Simulation summary

Compound  Space group  Functional  Remark  Atomic volume [Å³/atom]  expt.
BaSrSnO4  Cmcm  DFT-HSE06  -  15.6  -
Ba4PdCuZn2  P-6m2  r2SCAN+rVV10  -  37.0  -
Ge2S2SeTe  Pm  rev-vdW-DF2  -  22.9  -
perovskite InCrO3  -  DFT-r2SCAN  not the ground state  10.5  -
BaZn3Ga  I4mm  PET-MAD-S 1.6 (machine-learned potential)  -  21.7  -
Lu2Pt10AsP  I4/mmm  DFT-r2SCAN  -  16.4  -
La2CdZnP2O2  P-4m2  MACE-MPA-0 (machine-learned potential)  -  19.0  -
Sc2GeSe  P4/mmm  TPSS  -  20.6  -
Ag2CuAl  C2/m  DFT-r2SCAN  -  15.2  -
La6Te3SeS2  C2/m  PET-MAD-S 1.6 (machine-learned potential)  -  30.1  -
CoPt7  Fm-3m  OFR2  -  14.7  -
Hf3S4SeTe  Cm  vdW-DF3-opt2  -  24.0  -
Ca4Zn2Cd2As3P  Pm  DFT-r2SCAN  -  24.0  -
Ti2TaNbCo4Al4  Cm  DFT-PBEsol  -  13.6  -
In2HfSiO7  Cm  vdW-DF3-opt1  -  13.5  -
BaIn2P2  C2/m  PET-MAD-S 1.6 (machine-learned potential)  -  28.1  BaIn2P2 (P21/m): volume = 26.92 Å³/atom (90 K, diffraction)